Calculated properties

Crystal, Space group, Method, Result, measured
EuZn2P2, "P-3m1, No. 164", r2SCAN0, Debye temperature 364 K, -
Fe2P-type Pt2Ge, P-62m, DFT-LDA, atomic volume 14.9 Å³ per atom, -
lanthanum sulfide (La2S3), "Pnma, No. 62", B3LYP, lattice parameter a 7.748 angstrom; b lattice parameter 4.195 angstrom; cell length c 16.145 angstrom, "a = 7.66, b = 4.22, c = 15.95 Å (diffraction, on the paper's own axes)"
Ni3Sn4, "C2/m, No. 12", r2SCAN meta-GGA, lattice parameter a 12.161 angstrom; b lattice parameter 4.064 angstrom; cell length c 5.209 angstrom; unit-cell angle β 105.20 deg, "a = 12.214, b = 4.06, c = 5.219 Å (diffraction, on the paper's own axes)"
Fe4O5, Cmcm, r2SCAN0, spin magnetic moment μ_S on the iron atom 3.98 μ_B; spin magnetic moment μ_S on the oxygen atom 0.19 μ_B, -
α-cadmium arsenide, "I4_1/acd, No. 142", revPBE+D3, enthalpy of formation 0.02 eV per atom, formation enthalpy = -56.01 kJ/mol (emf of a molten-salt cell)
3C-silicon carbide, "F-43m, No. 216", r2SCAN meta-GGA, cohesive energy 6.44 eV per atom, "cohesive energy = 1227 kJ/mol, or 6.359 eV per atom (β, 0 K, from formation enthalpies)"
CdFe2O4 spinel ferrite, -, HSE06 hybrid DFT, atomic volume 11.8 Å³ per atom, -